| Compound | Space group | System | Functional | Remark | Result | measured |
|---|---|---|---|---|---|---|
| magnesium metasilicate | R3c | - | DFT (PBEsol) | - | bulk modulus 233 GPa | MgSiO3 (perovskite, Pnma): bulk modulus 254 GPa (K' fixed at 4, high-pressure X-ray diffraction) |
| D03 Fe₃Ge | - | -2.4% uniaxial strain along [111] | r2SCAN+rVV10 | - | density of states within about 0.2 eV of the Fermi energy 0.737 states/eV per atom; mean magnitude of the group velocity on the Fermi surface 3.729 10⁵ m/s; electron spin polarization in an energy window around EF -47.79 %; maximum local spin moment 2.692 μB; strain energy Es 5.550 meV/atom; uniaxial tensile stress (negative in compression) -6.984 GPa | unstrained Fe3Ge (Pm-3m): ordered moment 2.2 μB (for Fe, by magnetisation measurements) |
| strontium digallide | P6₃/mmc | - | DFT (PBEsol) | - | electron-phonon resistivity at 300 K 47.5 μΩ-cm | - |
| InGeTe₂ | R3̄m | -1.5% biaxial strain in the (0001) plane | DFT (r2SCAN) | doubtful | strain energy Es 2.864 meV/atom | - |
| intermetallic VGa | Cmcm | +0.75% biaxial strain in the (001) plane | DFT (LDA) | - | theoretical band-gap energy 0.00 eV | unstrained VGa (phase not stated): band gap 0 eV (a metal, no gap) |
| Cd₃ZnTe₄ (cadmium zinc telluride) | R3m | - | Stillinger-Weber (force field) | - | frequency of the lowest Γ-point optical mode (negative values denote imaginary frequencies) 34.43 cm^-1 | - |
| GaBAsSb | P3m1 | - | MS-PBEl | doubtful: the cell isn't fully relaxed | cell volume per atom 20.9 Å³/atom | - |
| Ca₂Y₆Ga₃Si (calcium yttrium gallium silicide) | I4mm | - | DFT (PBEsol) | - | cell volume per atom 26.3 Å³/atom | - |